Calculated properties

compound & space group & case & theory & remark & result & measured \\
\hline
Ag$_{7}$P & No. 225 & - & PBEsol & - & bulk modulus B 118 GPa & - \\
Sc2CuAgSe4 & Cm & at 6 GPa & LDA & - & cell volume per atom 19 Å³ per atom & - \\
ZnAsP & No. 24 & - & vdW-DF3-opt2 & - & calculated lowest direct band-gap energy E$_{dir}$ 1.180 eV & - \\
LaGa$_{2}$Ge$_{2}$ & No. 139 & - & PBEsol & - & cell volume per atom 21 Å³ per atom & - \\
LaCuSi & No. 187 & - & r2SCAN & - & electronic DOS in a window of about ±0.2 eV centered on the Fermi energy 0.639 states/eV per atom; Fermi velocity averaged over the Fermi surface 2.507 10⁵ m/s; intraband plasma frequency ω$_{p}$ (isotropic average) 2.625 eV; basal-plane Drude plasma energy ħω_p 2.961 eV; Drude ħω_p (c-axis component) 1.770 eV; product of resistivity and electron mean free path, averaged over directions 28.27 10⁻¹⁶ Ω m² & - \\
Mg$_{2}$Si$_{2}$As$_{3}$P & No. 5 & - & PET-OMAD-S (machine-learned potential) & - & transverse wave speed c$_{T}$ in a polycrystalline solid 2.837 km s⁻¹; Debye temperature Θ$_{D}$ from the average sound velocity 334.1 K & - \\
Mg$_{2}$ZnSeTe$_{2}$ & No. 119 & - & PBEsol & - & elastic stiffness c13 37.07 GPa; elastic stiffness c33 55.77 GPa; elastic stiffness c44 21.75 GPa; Poisson's ratio (Hill) 0.336; v$_{L}$ (polycrystal) 3.916 km s⁻¹; transverse wave speed c$_{T}$ in a polycrystalline solid 1.945 km s⁻¹ & - \\
Y2CrN & R-3m & -1.5% biaxial strain in the (0001) plane & PBEsol & without LO-TO splitting & maximum zone-center phonon frequency (no LO-TO splitting) 388 1/cm & - \\
Fr2MoAgI6 & Fm-3m & - & r2SCAN & without LO-TO splitting & maximum zone-center phonon frequency (no LO-TO splitting) 167 1/cm & - \\
Zr$_{4}$SnC$_{2}$As & No. 187 & - & PET-OMAD-S (machine-learned potential) & - & cell volume per atom 17 Å³ per atom & - \\
BaPdSnSi$_{2}$ & No. 107 & - & SevenNet-l3i5 (machine-learned potential) & - & elastic stiffness c44 19.49 GPa; Poisson's ratio (Hill) 0.361; v$_{L}$ (polycrystal) 3.806 km s⁻¹; transverse wave speed c$_{T}$ in a polycrystalline solid 1.778 km s⁻¹; Debye temperature Θ$_{D}$ from the average sound velocity 209.9 K & - \\
Ca$_{3}$SeC$_{3}$ & No. 65 & - & SevenNet-l3i5 (machine-learned potential) & - & E$_{f}$ -0.6 eV atom⁻¹ & - \\
CaCuSi$_{3}$ & No. 107 & with the lattice vectors of CaPtSi$_{3}$ & r²SCAN+SOC & - & calculated E$_{g}$ 0.0 eV & - \\
Rb$_{4}$Pd$_{2}$SeS$_{3}$ & No. 8 & - & r²SCAN+D3(BJ) & - & mean clamped-ion dielectric constant 5.238; zero-frequency electronic refractive index (directional average) 2.289 & - \\
PtNi2Ga & P4/mmm & - & HSE06 & - & calculated E$_{g}$ 0.0 eV & - \\
CaF$_{2}$ & No. 225 & - & LDA & - & cell volume per atom 13 Å³ per atom & volume 13.59 Å³/atom (diffraction) \\
GaB4P5 & R3m & - & r2SCAN & - & theoretical density 3.371 g/cm³; average nearest-neighbor distance ⟨d$_{NN}$⟩ 1.995 Å; cell parameter a 3.322 Å; c-axis lattice parameter 41.42 Å; mean distance between the gallium site and the 4 closest atoms 2.234 Å & - \\
chalcopyrite ZnSiP2 & I-42d & -2% uniaxial strain along [110] & HSE06 & - & calculated lowest direct band-gap energy E$_{dir}$ 2.068 eV; energy relative to the unstrained structure 3.677 meV atom⁻¹; stress along the uniaxial loading direction (positive for tension) -3.057 GPa & unstrained ZnSiP2 (I-42d): smallest direct gap 2.96 eV (298 K) \\
Si$_{3}$Ge$_{7}$ & No. 160 & biaxially strained by +1% in the (0001) plane & PET-OMat-S (machine-learned potential) & - & lowest Γ-point phonon frequency excluding acoustic modes (imaginary reported as negative) 48.07 1/cm & - \\
GdAgGa$_{2}$Al & No. 119 & - & HSE06 & - & calculated E$_{g}$ 0.0 eV & - \\
CoNiTe$_{2}$O$_{2}$ & No. 99 & biaxially strained by +1.2% in the (001) plane & r2SCAN & doubtful & cell volume per atom 18 Å³ per atom & - \\
ScY$_{2}$Ga$_{2}$N$_{5}$ & No. 160 & - & mBEEF & - & electron effective mass m* 0.23 m0 & - \\
PoCl & No. 12 & - & r²SCAN+D3(BJ) & - & cell volume per atom 31 Å³ per atom & - \\
RuIn$_{3}$ & No. 136 & (110) biaxial strain, ε$_{∥}$ = +2.4%, ε$_{⊥}$ = 0 & r²SCAN+D3(BJ) & - & calculated E$_{g}$ 0.4 eV & - \\